Crystal  Symmetry  Case  Theory  Remark  Result  experimental value
trigonal HfTi2C3  No. 164  -  DFT (PBE)  -  density 7.810 g/cm³; mean distance to the nearest neighbour 2.211 Å; lattice constant a 3.150 Å; lattice constant c 7.675 Å; mean distance from the Ti site to its 6 nearest neighbours 2.198 Å  -
orthorhombic CaZn2NSb  No. 47  at p = 3 GPa  DFT (PBE)  -  theoretical band gap 0.00 eV  -
Sr2ZnWO6  P21/c  +2% biaxial strain in the (001) plane, other dimensions held  DFT-LDA  -  theoretical band gap 2.94 eV  -
monoclinic LaYCo4P4  No. 12  -  DFT (PBE)  -  lattice constant a 10.42 Å; lattice constant b 3.900 Å; lattice constant c 7.805 Å; density 6.632 g/cm³; mean distance to the nearest neighbour 2.394 Å; β of the conventional cell 112.0 °  -
2H-WTe2  -  -  DFT-LDA  -  theoretical smallest direct gap 0.998 eV  -
BaSnTi2O6  Pmm2  -  MACE-MPA-0 (machine-learned potential)  -  lowest optical phonon at the zone centre (negative if imaginary) 86.88 cm⁻¹  -
monoclinic Li3CoP2O8  No. 11  -  PBE+U  -  net moment 0.00 μB per atom  -
rutile PdF2  -  -  DFT (PBEsol)  -  density of states at the Fermi level 0.773 states/eV per atom  -
GaSe  -  ultrathin sheet, ε_xx = +1.5%, other strain components zero, x ∥ shortest lattice vector  GLLB-SC  doubtful  hole mass (harmonic mean over directions) 2.570 m_e  -
cubic ordered Sn0.125Si0.875  No. 215  under biaxial strain of +1% in the (001) plane  DFT-LDA  without LO-TO splitting  top optical phonon 480 cm⁻¹  -
orthorhombic TaSnS4  No. 65  at p = 3 GPa  DFT (PBEsol)  -  volume 21.0 Å³ per atom  -
hexagonal Na3Cl2Br  No. 187  (0001) biaxial strain, ε_∥ = +3%, ε_⊥ = 0  DFT (PBEsol)  -  mean distance to the nearest neighbour 2.903 Å; shortest distance from Cl to its first shell of neighbours 2.878 Å; longest distance from Cl to its first shell of neighbours 2.940 Å  -
NbVGa6  C2/m  -  PET-MAD-S 1.6 (machine-learned potential)  without LO-TO splitting  top optical phonon 251 cm⁻¹  -
triclinic LiGaMo2O8  No. 2  under biaxial strain of -3.6% in the (010) plane  PET-MAD-S 1.6 (machine-learned potential)  -  volume 12.4 Å³ per atom  unstrained LiGaMo2O8 (P-1): volume 12.93 Å³/atom (293 K, diffraction)
EuNi2Ga3  Cmcm  -  PBE+U  -  lattice constant a 10.16 Å; lattice constant b 7.855 Å; lattice constant c 5.156 Å  -
In5PAs4  Cm  -  PBE+SOC  doubtful: it includes the strain energy of another functional's geometry  energy of formation -0.26 eV per atom  -